First-principles data

With r2SCAN+D3(BJ), we obtain for TaS2 (space group R-3m) (-1% uniaxial strain along [0001]) a volume of 19.3 A^3/atom. Experiment gives unstrained TaS2 (Fmm2) a volume of 35.06 Å³/atom (diffraction).
Calculations on KAgF2 (space group Pmma) with DFT (r2SCAN) yield an a-axis lattice constant of 6.219 Å, a lattice parameter b of 3.405 Å, a ρ_calc of 4.715 g/cm^3 and an average nearest-neighbor distance of 2.525 Å.
With PET-OMat-S (machine-learned potential), we obtain for MgTi3N (space group Pm-3m) an incompressibility of 139 GPa.
Calculations on C3H9ClSi (space group P2_1/m) with PET-MAD-S 1.6+D3(BJ) (machine-learned potential) yield a volume of 10.7 A^3/atom. As measured, it has a volume of 11.72 Å³/atom (157 K, diffraction).
With hybrid DFT (HSE06), we obtain for Lu3CAs (space group Cmcm) a computed energy gap of 0.00 eV.
Calculations on Sb3S4 (space group R-3m) with rVV10 yield a wavenumber of the lowest-lying optical phonon at the Brillouin zone centre (negative if imaginary) of 35.13 cm-1.
Calculations on Ni2Cu3Au3 (space group P2/m) (on the lattice of Pt2Cu3Au3) with DFT (PBEsol) yield a net magnetic moment μ of 0.06 μB per atom.
Calculations on NaAg2VS3Se (space group Cm) with DFT (r2SCAN) yield an elastic Debye temperature θ_D of 127.1 K.
With PET-OMat-S+D3(BJ) (machine-learned potential), we obtain for C2H6I5SeTa (space group Cmc21) a wavenumber of the lowest-lying optical phonon at the Brillouin zone centre (negative if imaginary) of 16.29 cm-1.
Calculations on VTe2 (space group P-6m2) (on the lattice of MoTe2) with HSEsol yield a computed energy gap of 0.68 eV.
Calculations on K4WO5 (space group I4) (-1% biaxial strain in the (110) plane) with hybrid DFT (HSE06) yield a lattice parameter c of 5.521 Å, a ρ_calc of 3.891 g/cm^3, an average nearest-neighbor distance of 2.158 Å, a shortest center-to-vertex distance in the W coordination polyhedron of 1.790 Å, a maximum first-shell W–neighbour separation r_max of 1.901 Å and a strain along the (110) plane normal of 1.219 %.
With hybrid DFT (HSE06), we obtain for LuInO3 (space group R3c) (on the lattice of LuBiO3) an elastic stiffness constant C44 of 27.57 GPa, a polycrystalline Poisson's ratio ν (Hill average) of 0.238, a longitudinal sound velocity v_l (polycrystalline) of 3.706 km s⁻¹, a polycrystalline shear wave velocity of 2.174 km s⁻¹ and an elastic Debye temperature θ_D of 286.2 K.
With DFT (PBEsol), we obtain for Ca3CdNb2O9 (space group P-3m1) (on the lattice of Ca3FeNb2O9) a computed energy gap of 2.28 eV.
With DFT (r2SCAN), we obtain for GaPO4 (gallium phosphate) (space group I4_1/a) (at 6 GPa) a volume of 10.0 A^3/atom. Experiment gives GaPO4 (P3121) at ambient pressure a volume of 12.60 Å³/atom (173 K, diffraction).
With r2SCANh, we obtain for Pb3SSeTe (space group Imm2) a computed direct band gap of 0.936 eV.
Calculations on Kr (krypton) (space group P6_3/mmc) (at 8 GPa) with MS0 (remark: doubtful: it includes the strain energy of another functional's geometry) yield an enthalpy referenced to the face-centred cubic phase of -0.12 meV atom⁻¹.